DFT results

PET-OMAD-S (machine-learned potential) predicts that AlInTe3 (space group R3c) has an E_form of -0.26 eV per atom.

optB86b-vdW gives SnPb2MgTe2S2 (space group P2/m) (remark: doubtful: it includes the strain energy of another functional's geometry) an enthalpy of mixing ΔH_mix from the P2/m end members MgPb2SnTe4 and MgPb2SnS4 of 87.41 meV/atom.

r²SCAN gives LaGaOSeS (space group P21/m) a density of 5.715 g/cc, a mean nearest-neighbour distance of 2.186 angstrom, a lattice parameter a of 5.922 angstrom, a cell length b of 5.633 angstrom, a unit-cell parameter c of 11.69 angstrom and an interaxial angle β in the conventional cell of 90.32 °.

HSE predicts that ordered In0.5Al0.5P0.5Sb0.5 (space group Pmm2) (remark: without LO-TO splitting) has a highest phonon wavenumber at q = 0 (without LO–TO splitting) of 386 1/cm.

mBEEF gives Pb3S2Cl2 (space group C2/m) an electron effective mass m* of 0.36 m₀.

r²SCAN+SOC predicts that TaWCN (space group Pmm2) has a calculated band gap of 0.00 eV.

PET-OMAD-S (machine-learned potential) predicts that ordered In0.6Ga0.4As0.2Sb0.8 (space group R3m) (ε_[0001] = -2.25%, uniaxial) (remark: without LO-TO splitting) has a highest phonon wavenumber at q = 0 (without LO–TO splitting) of 244 1/cm.

SG4 predicts that rock-salt AlN ((110) plane strained biaxially by -2%) has a calculated band gap of 4.21 eV. Measurements on unstrained AlN (phase not stated) find a band gap of 6.2 eV (extrapolated to 0 K, Varshni fit).

PBEsol on HSE06 bands+SOC gives wurtzite CdS (space group P63mc) (at 6 GPa) a 300 K electron mobility averaged over x, y and z of 412.6 cm²/Vs, a μ_e,ab (300 K) of 438.5 cm²/Vs, a c-axis electron mobility at room temperature of 360.9 cm²/Vs, an isotropically averaged hole mobility (T = 300 K) of 32.19 cm²/Vs, a mobility of holes parallel to the basal plane at room temperature of 36.55 cm²/Vs and a mobility of holes in the c direction at room temperature of 23.46 cm²/Vs. In experiments on CdS (P63mc), the electron mobility is 350 cm²/(V s) (300 K, undoped). In experiments on CdS (P63mc) at ambient pressure, the electron mobility is 265 cm²/(V s) (in the basal plane, 295 K, drift mobility, time of flight), the electron mobility is 0.035 m²/(V s), or 350 cm²/(V s), the hole mobility is 0.005 m²/(V s) (300 K, pure) and the hole mobility is 15 cm²/(V s) (in the basal plane, 295 K, drift mobility, time of flight).

DFT-LDA predicts that AlBAs2 (space group R3m) ((0001) plane strained biaxially by +1%) has a calculated band gap of 0.57 eV.

PET-MAD-S 1.6 (machine-learned potential) predicts that PdPt4La (space group F-43m) has an E_form of -0.75 eV per atom.

r²SCAN gives C15 Cr2Nb ((001) plane strained biaxially by +1%) a DOS near E_F (about ±0.2 eV) of 0.990 states/eV per atom, a strain energy E_s of 1.803 meV/atom and an avg. in-plane stress (+ = tension) of 2.092 GPa.

rev-vdW-DF2 predicts that 3R-WS2 (space group R3m) (+1.2% uniaxial strain along [11-20]) has a calculated direct band gap of 1.803 eV. When unstrained WS2 (3R, R3m) is measured, the smallest direct gap is 2.06 eV (77 K, A exciton transition energy, exciton binding not added).

GGA-PBEsol predicts that ordered Ta0.5Nb0.5As0.5P0.5 (space group Pc) has a lowest Γ-point phonon frequency excluding acoustic modes (imaginary reported as negative) of 116.3 1/cm.

r²SCAN gives In4BAs2PSb2 (space group Cm) (remark: doubtful: the gap is so narrow that the bands may be crossed or inverted) a calculated band gap of 0.05 eV.

GGA-PBEsol predicts that GaBa2SbO6 (space group Fm-3m) (remark: doubtful) has a directional harmonic mean hole mass ⟨1/m_h*⟩⁻¹ of 0.972 m₀.

HSE06+D3(BJ) predicts that AlInSe3 (space group C2/m) (under an applied pressure of 6 GPa) has a lowest Γ-point phonon frequency excluding acoustic modes (imaginary reported as negative) of 41.90 1/cm.

PBEsol0+SOC gives CaAsH (space group P21/m) (with the lattice vectors of SrAsH) (remark: without LO-TO splitting) a highest phonon wavenumber at q = 0 (without LO–TO splitting) of 2003 1/cm.

HISS+SOC predicts that Mg3MoP4 (space group Pmn21) has a calculated direct band gap of 1.680 eV.

r²SCAN predicts that NaYSTe (space group R3m) has an atomic volume of 27.8 Å3/atom.

r²SCAN predicts that BiSb (space group R3m) (remark: doubtful: so small a gap may close between the k-points) has a calculated band gap of 0.04 eV.

GGA-PBEsol predicts that Al4Ag3CuTa4 (space group P2/m) has a B_0 of 173 GPa.

DFT-LDA gives ZrSiC2 (space group P63mc) an E_form of 0.01 eV per atom.

GGA-PBEsol gives Ag3TaSSe3 (space group R3m) (-2.25% biaxial strain in the (0001) plane, other dimensions held) a calculated band gap of 1.47 eV.